Calculated properties

compound & symmetry & case & experimental value & method & remark & result \\
\hline
fluorite-type lutetium dihydride & - & (001) in-plane biaxial strain of -2% & - & rSCAN & - & density of states within about 0.2 eV of the Fermi energy 0.180 states/eV per atom; ⟨v_F⟩ 7.714 10⁵ m/s \\
sulvanite-type copper tantalum selenide & - & +2.4% uniaxial deformation along [111], cell otherwise fixed & - & r2SCAN & - & nearest-neighbor distance averaged over all atoms 2.446 Å; distance from selenium to the closest atom in its first coordination shell 2.441 Å; longest Se–X distance (X = first-shell neighbor) 2.476 Å \\
orthorhombic lanthanum chromite (LaCrO3) & Pnma & in the unit cell of YCrO3 & - & SevenNet-l3i5 (machine-learned potential) & - & lowest ω_opt(Γ) (< 0 if imaginary) 89.67 cm-1 \\
orthorhombic TaBiBa2O6 & Amm2 & - & TaBiBa2O6 (R-3): band gap = 3.2 eV (film, 40 nm, optical absorption) & AM05 & - & calculated E_g 0.6 eV \\
hexagonal GST-147 & - & uniaxial strain ∥ [0001]: +1% & - & rev-vdW-DF2 & - & V/N 32 Å3/atom \\
ScSbSeTe2 & - & 2D slab, biaxial in-plane strain ε = +4% & - & LDA & - & lowest ω_opt(Γ) (< 0 if imaginary) 52.02 cm-1 \\
orthorhombic Cu3Co3La2 & Pmmm & (001) in-plane biaxial strain of -2.4% & - & RPBE & doubtful & density of states within about 0.2 eV of the Fermi energy 0.531 states/eV per atom \\
orthorhombic Ti4CN3 & Cmmm & - & - & PBEsol & - & formation enthalpy -1.7 eV per atom \\
cubic indium nitride & - & (001) in-plane biaxial strain of -2.4% & unstrained InN (P63mc): volume = 15.39 Å³/atom (diffraction) & PET-MAD-S 1.6 (machine-learned potential) & - & V/N 15 Å3/atom \\
tetragonal strontium titanate (SrTiO3) & P4mm & (001) in-plane biaxial strain of +1.6% & unstrained SrTiO3 (perovskite, Pm-3m): band gap = 3.3 eV & GW (G0W0@LDA) & - & calculated E_g 3.3 eV \\
orthorhombic ZnMg3Se4 & Cmmm & - & - & revPBE & - & calculated E_g 0.7 eV \\
tetragonal Na5PH2 & P4/mmm & - & - & PBE+D3 & - & effective mass of electrons 0.37 m_0 \\
tetragonal SnZr2HfO8 & P-4m2 & - & - & LAK & doubtful & hole effective mass (harmonic mean over directions) 1.545 m_0 \\
Cu6Hg3As4S12 & R3 & -3% uniaxial strain along [0001] & unstrained Cu6Hg3As4S12 (R3): volume = 20.31 Å³/atom (diffraction) & r2SCAN+D3(BJ) & - & V/N 20 Å3/atom \\
orthorhombic W3V & Cmmm & (001) in-plane biaxial strain of +0.5% & - & PBE & - & V/N 16 Å3/atom \\
orthorhombic BiCuSCl2 & Cmcm & uniaxial strain ∥ [100]: -2% & - & LDA & - & effective mass of electrons 0.41 m_0 \\
monoclinic Al2GaInO6 & Cm & (100) in-plane biaxial strain of +3% & - & SevenNet-l3i5 (machine-learned potential) & - & strain-induced change in total energy 15.24 meV/atom; mean in-plane stress σ_∥ (positive = tensile) 7.130 GPa \\
Ba3Cd2As4 & C2/m & +0.5% biaxial strain in the (100) plane & Ba3Cd2As4 (C2/m): a = 17.089, b = 4.608, c = 7.304 Å (single crystal, 296 K, single-crystal X-ray diffraction, on the paper's own axes) & PBE & - & lattice parameter along the a axis 17.23 Å; unit cell dimension b 4.669 Å; lattice parameter c 7.440 Å; volumetric mass density 5.614 g cm⁻³; nearest-neighbor distance averaged over all atoms 2.927 Å; distance from barium to the closest atom in its first coordination shell 3.298 Å \\
rhombohedral Cu6Pt & R-3m & - & - & PET-OMat-S (machine-learned potential) & without LO-TO splitting & highest phonon wavenumber at q = 0 (without LO–TO splitting) 248 cm-1 \\
Sb2Te3 & - & sheet & - & HSE06 & - & E_vac − E_CBM 4.1 eV \\
orthorhombic Ba2Si3Ge & Imm2 & uniaxial strain ∥ [010]: +3% & - & PET-OMat-S (machine-learned potential) & - & strain-induced change in total energy 3.253 meV/atom; tension-positive uniaxial stress 1.347 GPa \\
monoclinic FeMoB8 & C2/m & - & - & PBE & - & V/N 8 Å3/atom \\
lead chloride (PbCl2) & - & 2D slab & - & PW91 & - & effective mass of electrons 0.46 m_0 \\
InGa3N3Sb & Pmm2 & -0.8% uniaxial strain along [100] & - & MACE-MPA-0 (machine-learned potential) & - & strain-induced change in total energy 0.378 meV/atom; tension-positive uniaxial stress -0.962 GPa \\